formula, space group, system, theory, remark, result, measured
ferroferric oxide, Fd-3m, "Br dopant on a Fe site (4-fold site), 1 in 12", r²SCAN, -, density of states within about 0.4 eV of the Fermi level 0.403 states/eV per atom; spin polarisation near the Fermi level -89.62 %; net spin moment of the cell 53 μB; largest spin moment on one atom 4.008 μB, -
A15 trimolybdenum silicide, Pm-3n, "Hf dopant on a Mo site, 8.33% Hf", r²SCAN, -, density of states within about 0.4 eV of the Fermi level 0.452 states/eV per atom, -
HfPd5Cu2, C2/m, "neutral vacancy on the Cu sublattice, 32-atom cell", GGA-PBEsol, -, density of states within about 0.4 eV of the Fermi level 0.345 states/eV per atom, -
TaW4N5, Cm, "neutral O interstitial defect, 30-atom cell", BLYP, -, density of states within about 0.4 eV of the Fermi level 0.387 states/eV per atom, -
YIn7, Fm-3m, "Mg substituting for In (next to 12 In), 1 in 28", GGA-PBEsol, -, density of states within about 0.4 eV of the Fermi level 0.473 states/eV per atom, -
Fe6CoPd, R-3m, "Mn dopant on a Fe site (next to 1 Co, 10 Fe and 3 Pd), 1 in 24", GGA-PBEsol, -, density of states within about 0.4 eV of the Fermi level 0.840 states/eV per atom; spin polarisation near the Fermi level -27.41 %; net spin moment of the cell 71.78 μB; largest spin moment on one atom 3.158 μB, -
Ti3Cr2C2N3, R-3m, "neutral N vacancy (next to 3 Cr and 3 Ti), 40-atom cell", GGA-PBEsol, doubtful, density of states within about 0.4 eV of the Fermi level 0.541 states/eV per atom; spin polarisation near the Fermi level 13.78 %; net spin moment of the cell 5.485 μB; largest spin moment on one atom 1.467 μB, -
Mg2AuIn, P4/mmm, "Ge dopant on an In site, 1 in 8", HSE, -, density of states within about 0.4 eV of the Fermi level 0.285 states/eV per atom, -
Mg5LaY2, I4/mmm, "neutral B interstitial defect, 40-atom cell", GGA-PBEsol, -, density of states within about 0.4 eV of the Fermi level 0.753 states/eV per atom, -
Ti4N, Pm-3m, "neutral N vacancy, 35-atom cell", r2SCAN+D3(BJ)-ATM, -, density of states within about 0.4 eV of the Fermi level 0.969 states/eV per atom, -
TaW3S5Se3, P3m1, "neutral vacancy on the W sublattice (site 3 of 3), 36-atom cell", r2SCAN+rVV10+SOC, -, density of states within about 0.4 eV of the Fermi level 0.331 states/eV per atom, -
Co2AlSi2, P-3m1, "Cu dopant on a Co site, 1 in 12", vdW-DF2, -, density of states within about 0.4 eV of the Fermi level 0.324 states/eV per atom, -
IrRhAu4Zn10, Cmmm, -, r²SCAN, -, density of states within about 0.4 eV of the Fermi level 0.262 states/eV per atom, -
NbIn, I4/mmm, -, r2SCAN+SOC, -, density of states within about 0.4 eV of the Fermi level 0.599 states/eV per atom, -
DyIr2Si2, I4/mmm, -, TASK, -, density of states within about 0.4 eV of the Fermi level 0.561 states/eV per atom; spin polarisation near the Fermi level -53.58 %; largest spin moment on one atom 4.692 μB, "ordered moment = 10 μB (for Dy, neutron diffraction and Mössbauer study)"
Ba3LaTi4O12, P4/mmm, "Sr substituting for Ba (site 2 of 3), 1 in 6", HSE, -, density of states within about 0.4 eV of the Fermi level 0.172 states/eV per atom, -
Pb2TiNbO6, P4/mmm, "Hf substituting for Ti, 1 in 4", GGA-PBEsol, -, density of states within about 0.4 eV of the Fermi level 0.293 states/eV per atom, -
Pd6InSb, P4/mmm, "neutral vacancy on the Pd sublattice (site 2 of 2), 32-atom cell", rev-vdW-DF2, -, density of states within about 0.4 eV of the Fermi level 0.450 states/eV per atom, -
HfTaNb4N6, P-6m2, "Bi substituting for Nb (site 1 of 2), 6.25% Bi", r²SCAN, -, density of states within about 0.4 eV of the Fermi level 0.257 states/eV per atom, -
Sc5RhAu4, P4/mmm, "neutral Sc-on-Au antisite defect (8-fold site), 40-atom cell", GGA-PBEsol, -, density of states within about 0.4 eV of the Fermi level 0.847 states/eV per atom, -
Ba3TaSn2O9, P4/mmm, -, r²SCAN, -, density of states within about 0.4 eV of the Fermi level 0.104 states/eV per atom, -
ordered CdSnSe1.5Te0.5, P4mm, -, BEEF-vdW, -, density of states within about 0.4 eV of the Fermi level 0.191 states/eV per atom, -
β-zirconium monosilicide, Cmcm, "Mn dopant on a Si site, 1 in 12", HISS, -, density of states within about 0.4 eV of the Fermi level 0.273 states/eV per atom; spin polarisation near the Fermi level 4.95 %; net spin moment of the cell 4.469 μB; largest spin moment on one atom 4.160 μB, -
rhombohedral LaNiO3, -, -, r2SCAN-L, doubtful, density of states within about 0.4 eV of the Fermi level 0.206 states/eV per atom; largest spin moment on one atom 0.749 μB, -
Ru2Co2NiSi10, C2/m, -, GGA-PBEsol, -, density of states within about 0.4 eV of the Fermi level 0.296 states/eV per atom; shear modulus (Hill average) 64.06 GPa; Young's modulus (Hill average) 172.5 GPa; Poisson's ratio (Hill average) 0.346; longitudinal speed of sound in a polycrystal 7.059 km/s; transverse speed of sound in a polycrystal 3.423 km/s, -
Be12W, I4/mmm, "neutral H interstitial defect, 52-atom cell", rVV10, -, density of states within about 0.4 eV of the Fermi level 0.163 states/eV per atom, -
Ag9ZnAl2, P4/mmm, -, r2SCAN+SOC, -, density of states within about 0.4 eV of the Fermi level 0.280 states/eV per atom, -
LaCoGe3, I4mm, "Ga dopant on a Ge site (5-fold site), 1 in 15", HSE, -, density of states within about 0.4 eV of the Fermi level 0.269 states/eV per atom, -
LaRuSn3, I4mm, "Sb dopant on a Sn site (6-fold site), 1 in 15", r2SCAN+rVV10, -, density of states within about 0.4 eV of the Fermi level 0.401 states/eV per atom, -
NbPd6Cu, P4/mmm, -, HSE03, -, density of states within about 0.4 eV of the Fermi level 0.549 states/eV per atom, -
La8CuSn2, P-1, "Sb dopant on a Sn site, 1 in 6", GGA-PBEsol, -, density of states within about 0.4 eV of the Fermi level 1.189 states/eV per atom, -
MoNi2Si3, R3m, -, HSE, -, density of states within about 0.4 eV of the Fermi level 0.322 states/eV per atom, -